LDA gives B4As3P (P-43m) a bulk modulus of 156 GPa.
PET-OMat-S (machine-learned potential) gives Bi2O2Se (I4/mmm) (+0.5% [100] uniaxial strain) an energy relative to the unstrained cell of 0.142 meV/atom and a uniaxial stress, positive in tension of 0.525 GPa.
HSE06 predicts that NbWAl (Imma) has a density of states within about 0.4 eV of the Fermi level of 0.475 states/eV per atom and a highest zone-centre vibration of the computed cell of 534.6 cm⁻¹.
LDA gives ZrCoNiSi2 (I-4m2) (+1% [001] uniaxial strain) a theoretical band gap of 0.0 eV.
PBEsol gives SrPtSb (P63/mmc) (remark: doubtful) a resistivity from phonons at 300 K (in the basal plane) of 40.74 μΩ cm, a resistivity from phonons at 300 K (along c) of 234.8 μΩ cm and an electron-phonon coupling constant λ of 0.857.
LDA predicts that SnGe2 (P-3m1) (-0.5% biaxial strain in the (0001) plane) has a density of states within about 0.2 eV of the Fermi level of 0.035 states/eV per atom, an energy relative to the unstrained cell of 0.560 meV/atom and a mean in-plane stress, positive in tension of -0.720 GPa.
PET-OMat-S+D3(BJ) (machine-learned potential) gives GaCl (Cmcm) (+0.8% [001] uniaxial strain) (remark: doubtful: it relaxed to a cell whose proportions differ from the given one's by over 8%) an energy relative to the unstrained cell of 0.350 meV/atom and a uniaxial stress, positive in tension of 0.529 GPa.
PBEsol gives Al3PAsSb (P3m1) a volume of 24 Å³ per atom.
DD-RSH-CAM gives GaSeF (C2/m) a theoretical band gap of 4.0 eV.
PET-OMAD-S (machine-learned potential) predicts that Mg4SnTe5 (Immm) has a formation energy of -0.7 eV per atom.
PET-OMat-S (machine-learned potential) gives BeZn4Se3Te2 (Imm2) (-1% uniaxial strain along [010]) a volume of 24 Å³ per atom.
LDA predicts that InGaAlSb3 (Cmc21) has a volume of 30 Å³ per atom.
PET-MAD-S 1.6+D3(BJ) (machine-learned potential) gives YClBr2 (C2/m) (+2.25% biaxial strain in the (001) plane) a lowest optical phonon at the zone centre (negative if imaginary) of 39.48 cm⁻¹.
PET-OMAD-S (machine-learned potential) gives Sc3Pb2 (R-3m) an elastic constant C44 of 38.59 GPa, a Poisson's ratio (Hill average) of 0.249, a longitudinal speed of sound in a polycrystal of 3.670 km/s, a transverse speed of sound in a polycrystal of 2.122 km/s and an elastic Debye temperature of 237.3 K.
LDA+U predicts that ZrFe2Si2 (I4/mmm) (at the lattice parameters of GdFe2Si2) has a density of states within about 0.2 eV of the Fermi level of 0.738 states/eV per atom.
LDA gives BaPtSn2 (R-3m) a density of states within about 0.2 eV of the Fermi level of 0.380 states/eV per atom and a mean Fermi velocity of 6.685 10⁵ m/s.
revTPSS gives VFe2 (I4/mmm) (remark: doubtful) a net magnetic moment of 1.1 μB per atom.
PBEsol predicts that InB4PSb3As (P1) (remark: doubtful) has a mean electronic relative permittivity of 14.93 and a long-wavelength refractive index (mean over directions) of 3.864.
SevenNet-l3i5 (machine-learned potential) predicts that Co4Rh (I4/m) (+2% biaxial (001) strain at constant perpendicular cell length) has a lowest optical phonon at the zone centre (negative if imaginary) of 133.9 cm⁻¹.
r2SCAN+rVV10 predicts that 2H-MoTe2 (+2% [0001] uniaxial strain) has a lowest optical phonon at the zone centre (negative if imaginary) of 20.62 cm⁻¹, a mean lattice thermal conductivity at 300 K of 18.59 W/(m K), a lattice thermal conductivity across the c axis at 300 K of 27.13 W/(m K) and a mean lattice thermal conductivity at 300 K with a single isotope of each element of 19.84 W/(m K). Experimentally, unstrained MoTe2 (P63/mmc) has a thermal conductivity of 19 W/(m K) (single crystal, in the basal plane, 300 K, beam-offset TDTR).
r2SCAN predicts that Sn6S2SeTe3 (C2/m) has a lowest optical phonon at the zone centre (negative if imaginary) of -70.81 cm⁻¹.
HSE06 predicts that NaAg3SnSe4 (P-43m) has a theoretical smallest direct gap of 1.265 eV.
r2SCAN predicts that Na2Mg2SbBi (P4mm) has a hole mass (harmonic mean over directions) of 0.370 m_e.
PBEsol gives ordered SrSe0.75S0.25 (Pm-3m) a mean electron effective mass of 0.37 electron masses.
PBEsol gives NbWTiC3 (Amm2) (remark: without LO-TO splitting) a highest zone-center phonon frequency of 614 cm⁻¹.
mBJ gives SrZnO2 (R-3m) (remark: doubtful) a hole mass (harmonic mean over directions) of 1.169 m_e.
PBEsol+SOC predicts that Li2AcBS4 (I-42m) (remark: doubtful: it includes the strain energy of another functional's geometry) has a formation energy of -1.4 eV per atom.
PBEsol predicts that Ga2Si2O7 (C2/m) has a lowest optical phonon at the zone centre (negative if imaginary) of 44.42 cm⁻¹, a mean electronic relative permittivity of 3.463 and a long-wavelength refractive index (mean over directions) of 1.861.
MS-B86bl gives ordered W0.5Mo0.5 (Fd-3m) a volume of 16 Å³ per atom.
r2SCAN predicts that Sc4InSiC2 (P-6m2) (on the lattice of Sc4InGeC2) has a mean distance to the nearest neighbour of 2.485 Å and a mean distance from the Si site to its 12 nearest neighbours of 3.131 Å.
SG4 gives Nb7Pt (P4/mmm) a shear modulus (Hill average) of 75.17 GPa, a Young's modulus (Hill average) of 200.8 GPa, an elastic constant C11 of 310.2 GPa, an elastic constant C12 of 146.8 GPa, an elastic constant C13 of 150.0 GPa and an elastic constant C33 of 320.3 GPa.
HSE06 gives Na2HgSnS3Te (Cm) a theoretical smallest direct gap of 1.680 eV.